Simulation summary

2H-WTe₂ / rev-vdW-DF2 / cell volume per atom 26.6 A^3/atom
KNbCl6 (F-43m), +0.8% biaxial strain in the (001) plane / PBE+D3(BJ) / lowest zone-center optical phonon frequency (negative if imaginary) -28.70 cm-1
Hg2 Te3 Zn1 (No. 44), -0.75% biaxial strain in the (010) plane / DFT (LDA) (remark: without LO-TO splitting) / top zone-centre optical mode 184 cm-1
cinnabar-type HgSe (P3221) / PBE+D3(BJ) / cell volume per atom 25.9 A^3/atom [expt.: HgSe (F-43m): volume = 28.15 Å³/atom (diffraction)]
Co5 Ge6 Ru1 Zr1 (No. 35), +1.5% biaxial strain in the (010) plane / MACE-MPA-0 (machine-learned potential) / cell volume per atom 14.0 A^3/atom
La1 Lu2 O6 Y1 (No. 6), -2% uniaxial strain along [100] / revTPSS (remark: doubtful) / electron band mass 0.56 m_e
Fe2 Ni3 Pt3 (No. 65) / WC / DOS near EF (about ±0.2 eV) 0.824 states/eV per atom / spin polarisation in the vicinity of the Fermi level -54.19 % / largest local magnetic moment (spin contribution) 3.052 μB
Ge1 Mg1 O6 Sc2 (No. 14), at 5 GPa / r2SCAN+D3(BJ) / mean electronic dielectric constant ε∞ 4.220 / mean long-wavelength refractive index 2.054
HfTe2 (P-3m1), +2% biaxial strain in the (0001) plane / PBE+rVV10L / DOS near EF (about ±0.2 eV) 0.244 states/eV per atom / average Fermi velocity 4.053 10⁵ m/s / total energy per atom referenced to zero strain 5.579 meV/atom / avg. in-plane stress (+ = tension) 1.507 GPa
BiSbSe2Te, sheet, +2.25% biaxial strain in its plane / DFT-PBEsol / lowest zone-center optical phonon frequency (negative if imaginary) 46.43 cm-1
gamma-TiCu (P4/nmm), at 8 GPa / DFT (LDA) / DOS near EF (about ±0.2 eV) 0.571 states/eV per atom / average Fermi velocity 4.040 10⁵ m/s
Cl3 K2 Na1 (No. 164) / MACE-MPA-0 (machine-learned potential) / cell volume per atom 29.4 A^3/atom
NaBiS2 (R-3m) / DFT-HSE06 / theoretical band-gap energy 2.12 eV [expt.: NaBiS2 (alloy, Fm-3m): band gap = 1.4 eV (nanostructure, optical absorption)]
Fe2 Ni1 Pt1 (No. 47) / DFT-PBE / cell volume per atom 12.7 A^3/atom
Al1 As2 In2 Sb1 (No. 44), -1% uniaxial strain along [001] / PET-OMAD-S (machine-learned potential) / cell volume per atom 28.3 A^3/atom
Al2 In1 O6 Y1 (No. 155) / MACE-MPA-0 (machine-learned potential) / cell volume per atom 10.4 A^3/atom
B2 PtZr / DFT-PBEsol / DOS near EF (about ±0.2 eV) 0.982 states/eV per atom / average Fermi velocity 5.727 10⁵ m/s
Hg2 Mg2 S1 Se1 Te2 (No. 25) / PW91 / theoretical minimum direct band gap 0.511 eV
Ba2 S6 Ti1 V1 (No. 164) / DFT-PBE (remark: doubtful) / DOS near EF (about ±0.2 eV) 0.320 states/eV per atom
Al1 Ba2 O6 Ta1 (No. 225), started as Fm-3m / RPBE / cell volume per atom 13.3 A^3/atom
HfO2 (P42/nmc), -3% biaxial strain in the (001) plane / DFT-PBE / a 3.481 Å / lattice parameter c 5.309 Å / crystallographic density Dx 10.87 g/cm3 / mean nearest-neighbor separation 2.033 Å / minimum distance from Hf to its nearest neighbors 2.033 Å / maximum first-shell bond length around hafnium 2.033 Å [expt.: unstrained HfO2 (phase not stated): density = 10.2 g/cm³]
Hf1 N2 Zr1 (No. 59) / DFT-PBEsol / DOS near EF (about ±0.4 eV) 0.252 states/eV per atom / ΔE relative to the C2/m configuration -2.075 meV/atom
Ge5 Si9 (No. 160), -3% biaxial strain in the (0001) plane / Tersoff (force field) / total energy per atom referenced to zero strain 25.08 meV/atom / avg. in-plane stress (+ = tension) -6.624 GPa
Ac (No. 225) / optB86b-vdW / Poisson's ratio (Hill) 0.258 / longitudinal wave velocity of the polycrystalline aggregate 2.292 km/s / polycrystalline transverse sound velocity 1.308 km/s / Debye temperature from elastic constants 123.2 K
TiSi5C6 (R3) / GFN1-xTB (tight binding) (remark: doubtful) / electron band mass 8.77 m_e
purple gold (AuAl₂) / PBEsol+D3(BJ) / cell volume per atom 17.6 A^3/atom [expt.: volume = 18.00 Å³/atom (diffraction)]
Cu1 Mo2 (No. 225) / MACE-MPA-0 (machine-learned potential) / cell volume per atom 16.2 A^3/atom
NbMo2Se4 (C2/m) / SevenNet-l3i5 (machine-learned potential) / modulus of rigidity (Hill average) 26.98 GPa / Young's modulus E in the Hill approximation 71.84 GPa / Poisson's ratio (Hill) 0.332 / longitudinal wave velocity of the polycrystalline aggregate 3.873 km/s / polycrystalline transverse sound velocity 1.944 km/s / Debye temperature from elastic constants 239.3 K
As4 Ga1 In3 (No. 215) / PET-OMat-S (machine-learned potential) / modulus of rigidity (Hill average) 26.91 GPa / Young's modulus E in the Hill approximation 68.65 GPa / elastic stiffness coefficient c11 74.92 GPa / elastic stiffness coefficient c12 38.92 GPa / elastic stiffness coefficient c44 35.24 GPa / Poisson's ratio (Hill) 0.275
Ge3Si (P-4m2), -3% biaxial strain in the (100) plane, other dimensions held / DFT-PBEsol / lowest zone-center optical phonon frequency (negative if imaginary) 65.03 cm-1
As1 Ga2 Sb1 (No. 26), +2% uniaxial strain along [100], other dimensions held / DFT-PBE / mean nearest-neighbor separation 2.560 Å / minimum distance from As to its nearest neighbors 2.503 Å / maximum first-shell bond length around arsenic 2.558 Å
Mo4 S7 Se1 (No. 156) / GLLB-SC / hole effective mass mh* harmonically averaged over directions 0.936 m_e